DFT results

With PBEsol, we obtain for orthorhombic WNbO₄(100) surface (space group Cmmm, orthorhombic) (14.0 Å thick film) a surface energy per unit area of 1.48 J m-2. Calculations on the point defect Bi_Se in cubic Cu₄OSe (space group P4̄3m, cubic) (sublattice concentration 1/4) with PBEsol yield a ΔE_sub of 1.81 eV. Calculations on the (010) surface of PtPdGeSi (space group Pmc21) (18.5 Å film) with r²SCAN yield a WF of 4.74 eV. Calculations on the (11-20) surface of CuPt-ordered InAlP2 (space group R3m) (8.1 Å film) with r²SCAN (remark: doubtful: it includes the strain energy of another functional's geometry) yield a surface energy per unit area of 0.81 J m-2. Calculations on the point defect Zn_Al (site 3 of 3) in monoclinic Al₈SrBa (space group C2/m, monoclinic) (sublattice concentration 1/24) with PBE yield a ΔE_sub of -0.20 eV. With PBE+D3, we obtain for a sheet of epsilon-InSe (space group P-6m2) (3 layers) an energy of cleavage of 0.29 J m-2. Calculations on orthorhombic Ga₂In₂As₃N (space group Fmm2, orthorhombic) with PET-OMAD-S (machine-learned potential) yield an incompressibility of 73 GPa. Calculations on the point defect P_Si (next to 3 Pb and 1 Si) in rhombohedral PbSi₃ (space group R3m, rhombohedral) (sublattice concentration 1/21) with PBEsol (remark: doubtful) yield a density of states N(E) averaged over approximately EF ± 0.4 eV of 0.192 states/eV per atom. With PET-OMat-S (machine-learned potential), we obtain for a neutral Al vacancy (next to 8 Al, 1 Nb and 3 Ti) in TiNbAl6 (space group C2/m) (24-atom cell, from the pure elements) an E_f of 2.27 eV. Calculations on a freestanding sheet of hexagonal bismuth telluride chloride (space group P6₃mc, hexagonal) (4-layer stack) with PBE+D3(BJ) (remark: doubtful) yield a WF of 6.84 eV. In experiments on BiTeCl (P63mc), the work function is 6.2 eV ((001) face, 300 K, secondary photoelectron cutoff). With PBE+D3(BJ), we obtain for trigonal Ga₂AlIn₃P₃As₃(101̄0) surface (space group P31m, trigonal) (12.3 Å thick film) a surface energy per unit area of 0.57 J m-2. Calculations on orthorhombic Ga₂NbTi(110) surface (space group Pmmm, orthorhombic) (4.5 Å thick film) with LDA yield a density of states N(E) averaged over approximately EF ± 0.2 eV of 0.982 states/eV per atom.